HfPtSi (Pnma, orthorhombic), Ti_Hf defect, 1 in 8
functional: DFT-PBE
cell length a: 6.577 Å
b: 3.894 Å
lattice constant c: 7.560 Å
average nearest-neighbor distance at the 15-coordinate dopant site: 3.025 Å
change in average atomic volume: -0.888 %

Mn3Sn (P63/mmc), Sb substituting for Sn, 1 in 6
functional: DFT-PBEsol
cell length a: 5.362 Å
lattice constant c: 4.246 Å
average nearest-neighbor distance at the 12-coordinate dopant site: 2.693 Å
change in average atomic volume: -0.207 %

ZrTa5C6 (P-3m1, trigonal)
functional: DFT (LDA)
enthalpy of formation: -0.74 eV per atom

In7AlAs6Sb2 (Pm, monoclinic), V_As[0] defect (site 6 of 6), 32-atom cell, from the pure elements
functional: r²SCAN+D3(BJ)
remark: doubtful: it includes the strain energy of another functional's geometry
formation energy: 2.75 eV

rock-salt RbH (Fm-3m), Ba substituting for Rb, 1 in 27
functional: DFT (LDA)
remark: doubtful
substitution energy: -0.02 eV

CuTe2Cl (P21/c, monoclinic), nanosheet, 2 layers
functional: PBE+D3
ionization energy: 4.74 eV

AlIr (R-3m), (11-20) surface, 8.4 Å film
functional: DFT-PBE
remark: doubtful: it includes the strain energy of another functional's geometry
E_surf: 2.02 J/m2

ZrTi2N3 (P-3m1, trigonal)
functional: DFT-r2SCAN
mean atomic volume: 10.3 Å³ per atom

η-Hf3N2 (R-3m), (11-20) surface, 11.3 Å film
functional: DFT-PBE
density of states within about 0.2 eV of the Fermi energy: 0.472 states/eV per atom

HfO2 (P42/nmc), (100) surface, 7.2 Å film
functional: DFT-r2SCAN
remark: doubtful: it includes the strain energy of another functional's geometry
E_surf: 1.28 J/m2

Re4As6S3 (R3m, rhombohedral)
functional: DFT-PBE
remark: doubtful
density of states within about 0.4 eV of the Fermi energy: 0.086 states/eV per atom

Ti2MnCo (110) surface (P4/mmm, tetragonal), 8.3 Å film
functional: DFT-PBE
remark: doubtful: it includes the strain energy of another functional's geometry
E_surf: 2.48 J/m2

Mg4TeSe3 (R3m), (11-20) surface, 8.7 Å film
functional: DFT-PBE
average nearest-neighbour interatomic distance: 2.566 Å
distance between the top and bottom atomic planes of the slab: 7.456 Å
minimum distance between any two atoms: 2.514 Å

TiMoTe4 (C2/m, monoclinic)
functional: DFT (LDA)
remark: doubtful: it includes the strain energy of another functional's geometry
enthalpy of formation: -0.37 eV per atom

MgSn2O5 (Cmcm)
functional: HSE06@PBE
calculated E_g (direct): 3.699 eV

HfZrTiN3 (P3m1, trigonal)
functional: DFT-r2SCAN
cell length a: 3.159 Å
lattice constant c: 7.693 Å
volumetric mass density: 8.979 g/cm^3
average nearest-neighbour interatomic distance: 2.205 Å
minimum distance between any two atoms: 2.153 Å

YAlO3 (yttrium orthoaluminate) (Imma, orthorhombic), Ti_Y defect, 1 in 8
functional: AM05
net μ_spin per cell: 1 Bohr magnetons
maximum atom-resolved spin moment: 0.934 Bohr magnetons

AlSb (F-43m), (110) surface, 8.8 Å film
functional: DFT-PBE
ionization energy: 4.86 eV
expt.: ionisation energy 5.15 eV (single crystal, (110) face, photoelectric threshold)

Ag3Au5Zn8 (Pm-3m)
functional: MACE-MPA-0 (machine-learned potential)
enthalpy of mixing ΔH_mix from the Pm-3m end members AgZn and AuZn: -12.16 meV atom⁻¹
ν_H: 0.422

BaCu (P63/mmc)
functional: DFT-PBE
cell length a: 4.494 Å
lattice constant c: 16.65 Å
volumetric mass density: 4.581 g/cm^3
average nearest-neighbour interatomic distance: 2.965 Å
minimum distance between any two atoms: 2.595 Å
expt.: a = 4.499, c = 16.25 Å

Sb2SSeI2 (Pmc21), sheet, 2 layers
functional: PBE+D3(BJ)
calculated E_g (direct): 1.462 eV

Mg2CdZn3S3Se3 (P31m, trigonal)
functional: PBE+D3(BJ)+U
mean atomic volume: 22.6 Å³ per atom

defect chalcopyrite CdGa2Te4 (I-4)
functional: PET-OMAD-S (machine-learned potential)
mean atomic volume: 31.3 Å³ per atom
expt.: volume 31.32 Å³/atom (diffraction)

Ti4Co7Ge6 (Im-3m, cubic), Co_Ge[0] defect, 34-atom cell
functional: DFT-PBE
mean radial displacement of the defect's first coordination shell (positive outward): -0.004 Å
largest displacement of a host atom: 0.258 Å

SnSiGe2 (P-4m2, tetragonal)
functional: DFT (LDA)
enthalpy of mixing ΔH_mix from the F-43m end members SiGe and SnGe: 38.88 meV atom⁻¹

SnBiSbTe4 (R-3m)
functional: LAK
remark: doubtful: it includes the strain energy of another functional's geometry
enthalpy of formation: -0.10 eV per atom

Ni3S2 (R32), (10-11) surface, 12.0 Å film
functional: DFT-PBE
electron work function: 4.60 eV

B1 cadmium oxide
functional: HSEsol
calculated energy gap: 0.66 eV
expt.: optical gap 2.5 eV

KNaPd4O6 (R3m)
functional: SCAN
remark: doubtful: it includes the strain energy of another functional's geometry
enthalpy of mixing ΔH_mix from the R-3m end members KPd2O3 and NaPd2O3: 14.40 meV atom⁻¹

Al4SnSiO10 (Amm2)
functional: DFT-r2SCAN
calculated energy gap: 4.48 eV

Na4TaNb3O12 (Im-3m, cubic)
functional: DFT (LDA)
remark: doubtful
CBM effective mass: 0.38 m_e

HfGe2 (Cmcm), (001) surface, 5.6 Å film
functional: DFT-r2SCAN
average nearest-neighbour interatomic distance: 2.628 Å
distance between the top and bottom atomic planes of the slab: 3.972 Å
minimum distance between any two atoms: 2.486 Å